With M06-2X, we obtain for Hg6S3Se2Te (P31m) (on the lattice of Cd6S3Se2Te) a calculated lowest direct bandgap of 2.419 eV.

With DD-r2SCANH, we obtain for SrHfO3 (strontium hafnate) (Cmcm, no. 63) a calculated lowest direct bandgap of 5.922 eV. In the lab, SrHfO3 (Pnma) shows a band gap of 6.1 eV (film, spectroscopic ellipsometry).

Calculations on InAl2N3 (P-3m1) (at 6 GPa) with HSE06 yield a calculated lowest direct bandgap of 4.467 eV.

Calculations on TlSbF6 (thallium hexafluoroantimonate) (C2/m, no. 12) (biaxially strained by -0.5% in the (001) plane) with HSE06 yield a calculated lowest direct bandgap of 5.544 eV.

With HISS, we obtain for MgZrTiO5 (Cmc21) (at 8 GPa) a calculated lowest direct bandgap of 6.037 eV.

Calculations on AsCa2ClMg2S2 (Imm2, no. 44) with PBEsol yield a calculated lowest direct bandgap of 1.743 eV.

With PBE0, we obtain for GaH4Rb (F-43m, no. 216) ((111) plane strained biaxially by +1%, remaining dimensions unchanged) a calculated lowest direct bandgap of 6.844 eV.

With HSE06, we obtain for LiAl2NbO6 (R3) a calculated lowest direct bandgap of 5.165 eV.